According to HSEsol, Sn4As3 [R-3m] has a V/N of 24.7 Å^3/atom. Experiment gives Sn4As3 (R-3m) a volume of 24.76 Å³/atom (diffraction). According to r2SCANh, dimorphite (As₄S₃) [Pnma] has a heat of formation of -0.14 eV per atom. At the B3LYP level, millerite (NiS) [R3m] shows an a of 10.026 Å and a c-axis lattice parameter of 3.223 Å. When NiS (R3m) is measured, a = 9.616, c = 3.152 Å (millerite, 298 K, X-ray diffraction). According to r2SCANh, B1 NaCl has a heat of formation of -2.11 eV per atom. As measured, it has a formation enthalpy of -411 kJ/mol (298 K, thermochemical table). According to RPBE, ZrSiS [P4/nmm] has a modulus of elasticity in shear (isotropic) of 81.8 GPa, a polycrystalline Young's modulus E of 199 GPa, an isotropic transverse contraction ratio of 0.215, a C11 of 244 GPa, a C12 of 65.7 GPa and a C13 of 72.7 GPa. According to PET-OMat, harmonic, on a structure that the potential relaxed and DFT didn't, spinel ZnCr₂S₄ [Fd3̄m] (remark: without LO-TO splitting) has a highest phonon wavenumber at q = 0 (without LO–TO splitting) of 368 cm-1. According to PBE, Cs2SnP2Se6 [P21/c] has a V/N of 36.1 Å^3/atom. As measured, it has a volume of 32.97 Å³/atom (293 K, diffraction). At the BLYP level, KCu₃S₂ [C2/m] (remark: it relaxed far from the starting structure) shows a calculated smallest direct band-gap energy E_g,dir of 0.27 eV. In the lab, KCu3S2 (C2/m) shows a band gap of 1.46 eV (powder, UV-vis absorption). According to RPBE, Fe2P-type Pd₂Si has a heat of formation of -0.66 eV per atom. Measurements on it find a formation enthalpy of -0.828 eV/atom (298 K). According to HSE06+D3, BaMnF₄ [Cmc2₁] has a Mn spin magnetic moment m_s of 4.20 μB. Measurements on it find an ordered moment of 4.8 μB (for Mn, neutron diffraction). According to PBE+D3, Si-wadeite (K₂Si₄O₉) has an a of 6.629 Å and a c-axis lattice parameter of 9.586 Å. When K2Si4O9 (P63/m) is measured, a = 6.612, c = 9.51 Å (high-pressure phase K2SiSi3O9). At the B3LYP level, chalcopyrite CuGaTe2 [I-42d] shows a B_0 of 44 GPa. As measured, it has a bulk modulus of 44 GPa (chalcopyrite). According to G0W0 from HSE06, c-Zr₃N₄ (r2SCAN-optimized structure) has a calculated band gap of 1.69 eV. When it is measured, the band gap is 1.6 eV (cubic (c-Zr3N4)). At the revPBE+D3 level, LiSrBO3 [P21/c] shows a heat of formation of -2.67 eV per atom. According to LC-ωPBE, scheelite-type CaMoO4 [I41/a] (on the r2SCAN structure) has a calculated band gap of 10.46 eV. In experiments on CaMoO4 (I41/a), the band gap is 4.76 eV (single crystal, optical absorption edge). At the PBE level, AlB2-type MgB2 [P6/mmm] shows a heat of formation of -0.13 eV per atom. Experiment gives MgB2 (P6/mmm) a formation enthalpy of -55.66 kJ/mol (calorimetry).